C2H7N3O2 in P-1, triclinic, (010) plane strained biaxially by -2.4%; rVV10 (remark: doubtful); hole mass (harmonic mean over directions) 3.279 m_e
Mg3Sn2ZnO6 in P4mm, tetragonal, 3 GPa; r2SCAN+D3(BJ); hole mass (harmonic mean over directions) 1.728 m_e
Ga4AlP2As3 in Imm2, -1.2% biaxial strain in the (010) plane; r2SCAN; hole mass (harmonic mean over directions) 0.213 m_e; median energy of the optical transitions 4.739 eV; energy relative to the unstrained cell 3.606 meV/atom; mean in-plane stress, positive in tension -2.163 GPa
Si2C3 in C2/m, monoclinic; TASK; hole mass (harmonic mean over directions) 0.375 m_e
Al8P5As3 in Amm2, orthorhombic; mBJ; hole mass (harmonic mean over directions) 0.410 m_e
Mg2Cd2ZnSe5 in R3m; r2SCAN (remark: doubtful); hole mass (harmonic mean over directions) 0.609 m_e
BaIn2O4 in I4/mmm, tetragonal, cell parameters taken from SrIn2O4; r2SCAN+D3(BJ); hole mass (harmonic mean over directions) 1.372 m_e; shear modulus (Hill average) 50.85 GPa; Young's modulus (Hill average) 138.4 GPa; elastic constant C11 254.5 GPa; elastic constant C12 87.00 GPa
C10H6S2 in P-1, triclinic, cell parameters taken from C10H6Se2; HSE06+D3 (remark: doubtful); hole mass (harmonic mean over directions) 3.676 m_e
NaLiGeTeO6 in R3, rhombohedral, cell parameters taken from NaLiTiTeO6; r2SCAN (remark: doubtful); hole mass (harmonic mean over directions) 4.451 m_e
W3S5Se in P3m1, trigonal; r2SCAN+D3(BJ); hole mass (harmonic mean over directions) 0.736 m_e
C4Cl3CoO4Ge in R3, at 2 GPa; r2SCAN+D3(BJ) (remark: doubtful); hole mass (harmonic mean over directions) 6.673 m_e
ZrS3 in P21/m; SCAN+rVV10; hole mass (harmonic mean over directions) 0.697 m_e [measured: hole mass 0.87 m_e (along b, nano-ARPES)]